First-principles data

Ti2SnCN2 (P3m1) was studied in DFT-PBEsol, where its volume equals 10.6 A^3/atom. Within PET-OMat-S (machine-learned potential), fcc Fe (Fm-3m) (remark: not the ground state) is found to have a polycrystalline shear modulus in the Voigt-Reuss-Hill approximation of 99.37 GPa, a modulus of elasticity (Hill average) of 227.1 GPa, a C11 of 165.4 GPa, a C12 of 76.09 GPa and a C44 of 168.4 GPa. In experiments on it, the Young's modulus is 120 GPa (austenite (fcc), 1185 K, dynamic technique), the C11 is 154 GPa (γ (fcc), single crystal, 1428 K, adiabatic, approximate), the C12 is 122 GPa (γ (fcc), single crystal, 1428 K, adiabatic, approximate) and the C44 is 77 GPa (fcc, 1428 K). In experiments on Fe (Im-3m), the shear modulus is 80.26 GPa (298 K, 99.9% Fe). Fe2Au3Ni3 (P-4m2) was studied in SCAN, where its magnetic moment per atom equals 1.11 μB/atom. Within GFN1-xTB (tight binding), dibismuth tritelluride (R-3m) (+1.5% (0001) biaxial strain) is found to have a volume of 30.5 A^3/atom. In experiments on unstrained Bi2Te3 (R-3m), the volume is 33.95 Å³/atom (diffraction). Within PET-OMat-S (machine-learned potential), ReMoO6 (P6/mmm) is found to have a polycrystalline shear modulus in the Voigt-Reuss-Hill approximation of 103.9 GPa, a modulus of elasticity (Hill average) of 258.0 GPa and an energy relative to the Cmmm ordering of -0.806 meV per atom. Within DFT-PBE, CoFe (P-6m2) (ε_[0001] = +1%, uniaxial) (remark: doubtful) is found to have a volume of 10.4 A^3/atom. In experiments on unstrained CoFe (Pm-3m), the volume is 11.66 Å³/atom (diffraction). Within PBE+D3(BJ), MoPtS4 (P-3m1) (ε_[0001] = -2%, uniaxial) is found to have a D(E) averaged from about 0.4 eV below to about 0.4 eV above E_F of 0.360 states/eV per atom, an energy relative to the unstrained structure of 1.529 meV per atom and a uniaxial tensile stress (negative in compression) of -1.287 GPa. Within DFT-PBEsol, RhNi (R-3m) (on the lattice of CoNi) is found to have a D(E) averaged from about 0.2 eV below to about 0.2 eV above E_F of 1.533 states/eV per atom, an average Fermi velocity of 3.514 10⁵ m/s and a largest atomic spin magnetic moment of 0.000 Bohr magnetons. Within DFT (r2SCAN), TaSbO5 (Pm) is found to have a conduction-band effective mass of 0.47 m₀. ordered AlTe0.5Se0.25S0.25 (P3m1) was studied in PBE+D3(BJ) (remark: without LO-TO splitting), where its highest-frequency Γ mode without LO–TO splitting equals 457 1/cm. A sheet of SnO2 was studied in DFT-PBE (remark: doubtful), where its EA equals 5.76 eV. Within DFT (LDA), PtCu (P4mm) (-3% uniaxial strain along [100]) is found to have a lattice parameter c of 10.78 Å, a volumetric mass density of 16.67 g cm⁻³, a mean nearest-neighbour (NN) spacing of 2.557 Å, a minimum distance from Cu to its nearest neighbors of 2.456 Å, a maximum first-shell Cu–neighbour separation r_max of 2.713 Å and an average transverse strain of 1.270 %. As measured, unstrained PtCu (hongshiite, R-3m) has a density of 15.75 g/cm³. Within DFT-PBE, VAl2 (I4/mmm) (remark: not the ground state) is found to have a volume of 14.9 A^3/atom. MnFe3 (C2/m) was studied in PET-OMat-S (machine-learned potential) (remark: doubtful), where its polycrystalline shear modulus in the Voigt-Reuss-Hill approximation equals 74.23 GPa, its modulus of elasticity (Hill average) equals 110.0 GPa, its polycrystalline Poisson's ratio ν (Hill average) equals -0.259, its longitudinal sound velocity v_l (polycrystalline) equals 3.772 km s⁻¹, its v_t (polycrystal) equals 2.929 km s⁻¹ and its Debye temperature from elastic constants equals 422.7 K. Within DFT (LDA), AgCu (P3m1) (-0.75% (11-20) biaxial strain) (remark: doubtful) is found to have an energy relative to the unstrained structure of 0.799 meV per atom. Within optB88-vdW, a 2D form of ZrSSe (at the lattice parameters of TiSSe) (remark: doubtful) is found to have a work function of 5.64 eV. GeZrO4 (Cmmm) (ε_[010] = +1%, uniaxial) was studied in SCAN, where its calculated E_g (direct) equals 1.907 eV. IrCo3Si4 (R3) was studied in MACE-MPA-0 (machine-learned potential), where its C44 equals 116.5 GPa, its polycrystalline Poisson's ratio ν (Hill average) equals 0.301, its longitudinal sound velocity v_l (polycrystalline) equals 6.821 km s⁻¹, its v_t (polycrystal) equals 3.639 km s⁻¹ and its Debye temperature from elastic constants equals 536.7 K. Within GLLB-SC, ordered Ge0.5Si0.5O2 (Cmmm) (+0.5% (100) biaxial strain) is found to have a calculated E_g (direct) of 4.761 eV. SnPbZr2O6 (Pmm2) was studied in DFT-PBE (remark: doubtful), where its mean distance d_avg of the 4 nearest atoms from the Sn site equals 2.384 Å. Within SevenNet-l3i5 (machine-learned potential), Al7P4As2Sb (Cm) (remark: without LO-TO splitting) is found to have a highest-frequency Γ mode without LO–TO splitting of 408 1/cm. Within PBE+U, RbPtCrF7 (Cmcm) is found to have a magnetic moment per atom of 0.40 μB/atom. GeSi2O6 (C2) was studied in HSE06@PBE, where its calculated E_g (direct) equals 6.479 eV. Within DFT (r2SCAN), ordered AlP0.5As0.5 (R3m) (-1.2% (0001) biaxial strain) is found to have a volume of 21.3 A^3/atom. InGaAlSb3 (Imm2) was studied in DFT-PBE (remark: doubtful), where its Debye temperature from elastic constants equals 227.0 K. orthorhombic tridymite (silicon(IV) oxide) (C2221) (+1% (001) biaxial strain) was studied in DFT-PBEsol, where its calculated band-gap energy equals 5.57 eV. In the lab, unstrained SiO2 (amorphous, fused silica) shows a band gap of 9.0 eV (298 K). Within DFT-PBE, a sheet of NbWTe4 is found to have a work function of 4.93 eV. AlBN2 (Amm2) (at a pressure of 6 GPa) was studied in HSE06@PBE, where its calculated band-gap energy equals 4.00 eV. Within DFT (r2SCAN), rock-salt lithium chloride ((001) plane strained biaxially by +2%, remaining dimensions unchanged) (remark: doubtful; without LO-TO splitting) is found to have a highest-frequency Γ mode without LO–TO splitting of 209 1/cm. In experiments on LiCl (Fm-3m), the highest zone-centre phonon is 201 cm⁻¹ (film, far-infrared transmission). ordered GaP0.25As0.5Sb0.25 (Pmm2) was studied in DFT-PBEsol, where its B_0 equals 68 GPa. Within DFT (r2SCAN), alpha-trigermanium tetranitride is found to have a volume of 12.4 A^3/atom. Within MACE-MPA-0 (machine-learned potential), MnCd (Pm-3m) (remark: not the ground state) is found to have a C11 of 74.55 GPa, a C12 of 78.44 GPa and a C44 of 70.95 GPa.